Calculated properties

We ran r²SCAN on Ba4O3 in Cmcm (remark: the magnetic order is undecided) and found that its largest atomic moment is 0.09 μB, its magnetisation is 0.07 T and its size of the spin polarisation at Fermi level is 14 %.

When GdCuHg16Be2Se20 in P-4 is calculated with r2SCAN+rVV10 (remark: the magnetic order is undecided), the largest atomic moment is 7.00 μB, the magnetisation is 0.07 T and the lead of parallel spins over the best other order is -3 meV per magnetic atom.

We ran r²SCAN on AuBe5-type UPt5 (remark: the magnetic order is undecided) and found that its largest atomic moment is 1.62 μB, its magnetisation is 0.14 T and its size of the spin polarisation at Fermi level is 4 %.

We ran r²SCAN on CuMn2Te6 in No. 61 and found that its largest atomic moment is 4.30 μB, its magnetisation is 0.00 T, its size of the spin polarisation at Fermi level is 0.00 % and its lead of parallel spins over the best other order is -29 meV per magnetic atom.

When half-Heusler MnAuSn is calculated with r²SCAN, the largest atomic moment is 4.25 μB, the magnetisation is 0.77 T, the size of the spin polarisation at Fermi level is 25 % and the lead of parallel spins over the best other order is 114 meV per magnetic atom. Experiment gives it an ordered moment of 3.8 μB (for Mn) and a saturation moment per atom of 1.267 μB (saturation magnetisation).

We ran r2SCAN+U on Zn2Ni11O13 in No. 71 and found that its largest atomic moment is 1.67 μB, its magnetisation is 0.00 T and its lead of parallel spins over the best other order is -95 meV per magnetic atom.

We ran r²SCAN on Th3PuTiN5 in No. 44 (remark: the magnetic order is undecided) and found that its largest atomic moment is 4.29 μB, its magnetisation is 0.00 T, its size of the spin polarisation at Fermi level is 0.00 % and its lead of parallel spins over the best other order is -4 meV per magnetic atom.

When Mn5RhIr4Pd in P4/nmm is calculated with r²SCAN, the largest atomic moment is 3.83 μB, the magnetisation is 0.00 T, the size of the spin polarisation at Fermi level is 0.00 % and the lead of parallel spins over the best other order is -190 meV per magnetic atom.

We ran HSE06+D3 on Mo17TcS36 in Amm2 (remark: the magnetic order is undecided) and found that its largest atomic moment is 0.45 μB and its magnetisation is 0.01 T.

We ran r2SCAN+rVV10 on ThRu2Si in No. 63 and found that its largest atomic moment is 0.24 μB, its magnetisation is 0.00 T, its size of the spin polarisation at Fermi level is 0.00 % and its lead of parallel spins over the best other order is -7 meV per magnetic atom.

When pyrochlore Y2Os2O7 is calculated with r²SCAN (remark: the magnetic order is undecided), the largest atomic moment is 0.98 μB and the magnetisation is 0.00 T.

When Lu16Pt7Ge8 in No. 6 is calculated with r²SCAN (remark: the magnetic order is undecided), the largest atomic moment is 0.05 μB, the magnetisation is 0.01 T and the size of the spin polarisation at Fermi level is 4 %.

We ran r2SCAN+U on CaFe2WSb(PO4)6 in P1 and found that its largest atomic moment is 4.04 μB, its magnetisation is 0.23 T and its lead of parallel spins over the best other order is 2 meV per magnetic atom.

We ran r²SCAN on Ti35VBeGe35 in No. 1 (remark: the magnetic order is undecided) and found that its largest atomic moment is 0.58 μB, its magnetisation is 0.00 T, its size of the spin polarisation at Fermi level is 0.00 % and its lead of parallel spins over the best other order is 0.0 meV per magnetic atom.

We ran PBEsol on hollandite-type KMn4O8 and found that its largest atomic moment is 2.12 μB, its magnetisation is 0.00 T, its size of the spin polarisation at Fermi level is 0.00 % and its lead of parallel spins over the best other order is -86 meV per magnetic atom.

When BaCeTiN3 in No. 14 is calculated with r²SCAN (remark: the magnetic order is undecided), the largest atomic moment is 0.89 μB, the magnetisation is 0.11 T and the lead of parallel spins over the best other order is 0.0 meV per magnetic atom.

We ran r²SCAN on Ga2Cr5S8 in No. 12 and found that its largest atomic moment is 3.17 μB, its magnetisation is 0.00 T, its size of the spin polarisation at Fermi level is 0.00 % and its lead of parallel spins over the best other order is -14 meV per magnetic atom.

We ran r²SCAN on Ba6CaNi2W3O18 in No. 164 and found that its largest atomic moment is 1.62 μB, its magnetisation is 0.00 T and its lead of parallel spins over the best other order is -11 meV per magnetic atom.

When Ti7Al13 in No. 47 is calculated with r²SCAN, the largest atomic moment is 0.69 μB, the magnetisation is 0.00 T, the size of the spin polarisation at Fermi level is 0.00 % and the lead of parallel spins over the best other order is -20 meV per magnetic atom.

When VCrFeCo3 in No. 156 is calculated with r²SCAN, the largest atomic moment is 3.10 μB, the magnetisation is 1.61 T, the size of the spin polarisation at Fermi level is 66 % and the lead of parallel spins over the best other order is 72 meV per magnetic atom.

When Sr4In in No. 57 is calculated with r²SCAN (remark: the magnetic order is undecided), the largest atomic moment is 0.08 μB, the magnetisation is 0.05 T and the size of the spin polarisation at Fermi level is 68 %.

We ran r²SCAN on Co3Ni2Ga in No. 12 and found that its largest atomic moment is 2.05 μB, its magnetisation is 1.04 T, its size of the spin polarisation at Fermi level is 65 % and its lead of parallel spins over the best other order is 22 meV per magnetic atom.

When VMo2S4 in C2/m is calculated with r²SCAN, the largest atomic moment is 2.12 μB, the magnetisation is 0.00 T and the lead of parallel spins over the best other order is -177 meV per magnetic atom.

When CuIn11W12O48 in C2/m is calculated with r2SCAN+U (remark: the magnetic order is undecided), the largest atomic moment is 0.63 μB and the magnetisation is 0.13 T.